DFT results

formula  symmetry  system  theory  result  observed
BaCaHf2O6  P4mm  -  MACE-MPA-0 (machine-learned potential)  ΔE_f -3.48 eV atom⁻¹  -
Ga3PAsSb  P3m1  -  PET-MAD-S 1.6 (machine-learned potential)  bulk modulus 62 GPa  -
Ga3Al2BN6  P3m1  -  PET-OMAD-S (machine-learned potential)  cell volume per atom 10.2 Å^3/atom  -
hexagonal lithium iodate  -  -  DFT-PBEsol  cell volume per atom 12.8 Å^3/atom  volume 13.44 Å³/atom (diffraction)
Lu2O6ScY  R3  (11-20) biaxial strain, ε = +1%  DFT-HSE06  computed smallest direct gap 5.894 eV  -
Eu4IrCd  F-43m  -  PBE+U  lattice parameter a 14.64 Å  -
CuZnSn4O10  Amm2  -  MACE-MPA-0 (machine-learned potential)  cell volume per atom 13.6 Å^3/atom  -
MgOS  R3m  -  CHGNet 0.3.0 (machine-learned potential)  cell volume per atom 14.3 Å^3/atom  -
Cd3SSe3Zn  Cm  -  GLLB-SC  m_e* 0.12 m_e  -
CoCu8Ni3  Pm-3m  -  AM05  net magnetic moment μ 0.11 μB per atom  -
Br2CoCrS2  -  freestanding sheet  revPBE  net magnetic moment μ 0.50 μB per atom  -
ordered Hf0.25Zr0.75O2  P-4m2  -3% [001] uniaxial strain, lateral dimensions fixed  DFT-PBE  mean NN distance 2.086 Å; minimum first-shell coordination distance d_min of O 2.082 Å; longest O bond length in the first coordination shell 2.088 Å  -